{"compound": "C3Si", "space_group": "Imm2", "method": "OFR2", "average volume per atom [Å^3/atom]": 9}
{"compound": "PtZn2Ge", "space_group": "P63/mmc", "system": "+3% biaxial strain in the (0001) plane", "method": "PBEsol", "average volume per atom [Å^3/atom]": 16}
{"compound": "Ag2HgSnSe3Te", "space_group": "Cm", "method": "MACE-MPA-0+D3(BJ) (machine-learned potential)", "average volume per atom [Å^3/atom]": 29}
{"compound": "Ag2ZnSiO4", "space_group": "Pc", "system": "-0.8% biaxial strain in the (001) plane", "method": "r2SCAN", "average volume per atom [Å^3/atom]": 13, "measured": "unstrained Ag2ZnSiO4 (Pc): volume = 12.98 Å³/atom (diffraction)"}
{"compound": "CaTe2O5", "space_group": "C2/c", "method": "MACE-MPA-0+D3(BJ) (machine-learned potential)", "average volume per atom [Å^3/atom]": 17, "measured": "CaTe2O5 (P21/c): volume = 16.87 Å³/atom (293 K, diffraction)"}
{"compound": "Pt5PdCo6", "space_group": "Immm", "system": "+0.8% biaxial strain in the (001) plane", "method": "PBEsol", "average volume per atom [Å^3/atom]": 13}
{"compound": "SrHOCl", "space_group": "C2/m", "method": "SevenNet-l3i5 (machine-learned potential)", "average volume per atom [Å^3/atom]": 20}
{"compound": "sulfur", "space_group": "I4/mmm", "system": "at 2 GPa", "method": "rVV10", "average volume per atom [Å^3/atom]": 21, "measured": "S (Fddd) at ambient pressure: volume = 25.52 Å³/atom (diffraction)"}
{"compound": "La4Pt2Pd2As3P", "space_group": "Pmm2", "method": "SevenNet-l3i5 (machine-learned potential)", "average volume per atom [Å^3/atom]": 22}
{"compound": "Sc5SiSe4S", "space_group": "C2/m", "method": "PBEsol", "average volume per atom [Å^3/atom]": 21}
{"compound": "Mn3Cu2Ag3", "space_group": "Immm", "method": "r2SCAN", "average volume per atom [Å^3/atom]": 15}
{"compound": "Ti7Ni", "space_group": "I4/mmm", "method": "LDA", "average volume per atom [Å^3/atom]": 15}